Task: estimate the PBE result for SrHfZn6Ge3 in P-6 (biaxially strained by +0.8% in the (0001) plane).
Answer: density of states within about 0.4 eV of the Fermi level 0.252 states/eV per atom

Q: What does r²SCAN give for ordered Si0.5Ge0.5 in P63/mmc?
A: The bulk modulus is 81 GPa.

Task: estimate the r²SCAN result for gamma-Ge3N4 in Fd-3m (+1.5% biaxial strain in the (001) plane, other dimensions held).
Answer: calculated smallest direct gap 2.375 eV

Task: estimate the PW91 result for a sheet of GeSb2SeTe3 (in-plane strain: -2.4%, biaxial).
Answer: hole mass (harmonic mean over directions) 0.253 m_e

Task: estimate the rev-vdW-DF2 result for Pb2TiNbO6 in P4/mmm (at a pressure of 5 GPa).
Answer: calculated band gap 0.0 eV

Task: estimate the MEAM (force field) result for Fe2Co in R32 (biaxially strained by -0.75% in the (0001) plane).
Answer: volume 11 Å³ per atom

Q: What does revPBE+D3(BJ) give for LuGaSn in Imma (remark: doubtful: it includes the strain energy of another functional's geometry)?
A: The formation energy is -0.4 eV per atom.

Q: What does PBE give for AuCu3-type YTl3?
A: The volume is 27 Å³ per atom.
Experimentally, it has a volume of 25.63 Å³/atom (diffraction).

Task: estimate the SevenNet-l3i5+D3(BJ) (machine-learned potential) result for ordered W0.75Mo0.25Se2 in Pmm2 (at a pressure of 6 GPa).
Answer: volume 18 Å³ per atom

Task: estimate the PBEsol result for Al5InAs6 in P31m.
Answer: hole mass (harmonic mean over directions) 0.244 m_e

Q: What does LDA give for TiMo in Pm-3m?
A: The density of states within about 0.2 eV of the Fermi level is 1.741 states/eV per atom and the mean Fermi velocity is 4.167 10⁵ m/s.

Q: What does PBE give for ScGaN2 in P3m1 (+1% biaxial strain in the (11-20) plane)?
A: The strain normal to the (11-20) plane is -0.829 %.